Calculated properties

PBE run on GeZnSnO₄ [Pmma] finished: density = 5.649 g/cm³, mean distance to the nearest neighbour = 2.063 Å, lattice constant a = 6.268 Å, lattice constant b = 3.309 Å, lattice constant c = 9.092 Å, mean distance from the Ge site to its 6 nearest neighbours = 2.351 Å
PBE run on Ag₂HBr [P4/nmm] finished: density = 6.224 g/cm³, mean distance to the nearest neighbour = 2.048 Å, lattice constant a = 3.721 Å, lattice constant c = 11.44 Å, mean distance from the H site to its 6 nearest neighbours = 2.346 Å
PBEsol run on C₃Si [P3m1] finished: volume = 8 Å³/atom
PBE run on Ruddlesden-Popper Sr2ZrO4 [I4/mmm], at 4 GPa finished: lattice constant a = 4.108 Å, lattice constant c = 12.71 Å, density = 5.119 g/cm³, mean distance to the nearest neighbour = 2.161 Å
PBE+D3(BJ) run on CdCl2-type nickel chloride [R-3m] finished: largest spin moment on one atom = 1.444 μB; vs expt.: ordered moment 2.11 μB (for Ni)
PBE run on YScAlN3 [P3m1] finished: mean electron effective mass = 0.28 m_e
r²SCAN run on intermetallic Ag₃In₄ [I4/mmm] finished: density of states within about 0.2 eV of the Fermi level = 0.335 states/eV per atom
SevenNet-0 (machine-learned potential) run on tungsten molybdenum nitride WMoN₂ [P3m1], (11-20) in-plane biaxial strain of -0.75% finished: energy relative to the unstrained cell = 1.514 meV/atom, mean in-plane stress, positive in tension = -2.440 GPa
HSE06@PBE run on SnBi2Te4, sheet finished: electron affinity = 4.1 eV
revPBE run on Ag₃SbTe₄ [Pm-3m] (remark: doubtful: it includes the strain energy of another functional's geometry) finished: formation energy = 0.1 eV/atom
PBEsol run on B2 AuZn [Pm-3m], at 10 GPa finished: density of states within about 0.2 eV of the Fermi level = 0.224 states/eV per atom, mean Fermi velocity = 15.36 10⁵ m/s, melting point = 1175 K; vs expt.: AuZn (Pm-3m) at ambient pressure: melting point 760 °C
SevenNet-0 (machine-learned potential) run on intermetallic Fe₄PtNi₅ [P2/m] (remark: without LO-TO splitting) finished: highest zone-center phonon frequency = 277 cm-1
LDA run on Ta2NbCrV2C4 [Pm] (remark: doubtful: it includes the strain energy of another functional's geometry) finished: formation energy = -0.4 eV/atom
AM05 run on SrCaTi2O6 [I-42m], -3.6% biaxial strain in the (001) plane finished: calculated band gap = 2.3 eV
PBEsol run on yttrium scandium gallium nitride YSc₃GaN₅ [Cm] finished: volume = 12 Å³/atom
PBEsol+D3(BJ) run on Ca₃Hg₃As₂P [P-6] (remark: doubtful: it includes the strain energy of another functional's geometry) finished: formation energy = -0.6 eV/atom
PBEsol+D3 run on rock salt silver chloride finished: volume = 20 Å³/atom; vs expt.: volume 21.33 Å³/atom (diffraction)
LDA run on Ba2PSbSe6 [Fm-3m] finished: density = 5.662 g/cm³, mean distance to the nearest neighbour = 2.686 Å, lattice constant a = 10.19 Å, mean distance from the Se site to its 2 nearest neighbours = 2.547 Å
PET-MAD-S 1.6 (machine-learned potential) run on magnesium aluminum nitride Mg₃Al₂N₄ [C2/c], -1.5% [001] uniaxial strain finished: energy relative to the unstrained cell = 1.177 meV/atom, uniaxial stress, positive in tension = -2.226 GPa
PBE+D3(BJ) run on cadmium mercury tin selenide CdHgSnSe₄ [I-4] finished: calculated smallest direct gap = 0.436 eV
PBEsol run on indium gallium arsenide In₂Ga₃As₅ [I-4m2], +2.25% [110] uniaxial strain finished: lowest optical phonon at the zone centre (negative if imaginary) = 45.09 cm⁻¹
PBE+U run on manganese lead tin oxide Mn₂Pb₂SnO₈ [C2] finished: calculated gap between filled and empty bands at the mesh's k-points, which can be wider than the band gap (0 if under 0.1 eV) = 0.67 eV
PBE run on SnO, sheet finished: electron affinity = 2.4 eV
EAM (force field) run on FeNi [Pmmn] finished: volume = 11 Å³/atom; vs expt.: FeNi (P4/mmm): volume 11.49 Å³/atom (diffraction)
HSE06 run on Ba₂FeNbO₆ (barium iron niobate) [P4/mmm], P4/mmm starting geometry (remark: not the ground state) finished: largest spin moment on one atom = 4.236 μB
r2SCAN+D3(BJ) run on Sb₂PI [P3m1] finished: density of states within about 0.4 eV of the Fermi level = 0.406 states/eV per atom
mBJ run on Hg2MgSTe2 [Imm2], -1% uniaxial strain along [100] finished: calculated band gap = 0.7 eV
LDA run on SrCaTa2O6 [I-42m] finished: density of states within about 0.2 eV of the Fermi level = 0.254 states/eV per atom
r²SCAN run on InGaN2 [P3m1], +3% biaxial strain in the (11-20) plane finished: energy relative to the unstrained cell = 22.40 meV/atom, mean in-plane stress, positive in tension = 8.886 GPa
optB86b-vdW run on cubic LaAlO3 [Pm-3m], +2% biaxial strain in the (001) plane finished: lowest optical phonon at the zone centre (negative if imaginary) = 130.2 cm⁻¹
PBE run on α-quartz beryllium fluoride [P3₁21], sheared by +1.5% between the [11-20] and [0001] axes finished: lowest optical phonon at the zone centre (negative if imaginary) = 76.72 cm⁻¹, mean electronic relative permittivity = 1.774, long-wavelength refractive index (mean over directions) = 1.332; vs expt.: unstrained BeF2 (amorphous, glass): refractive index 1.27 (at 589 nm)
HSE06@PBE run on InAlB₂N₄ [Pm], (010) in-plane biaxial strain of +3% finished: calculated band gap = 1.4 eV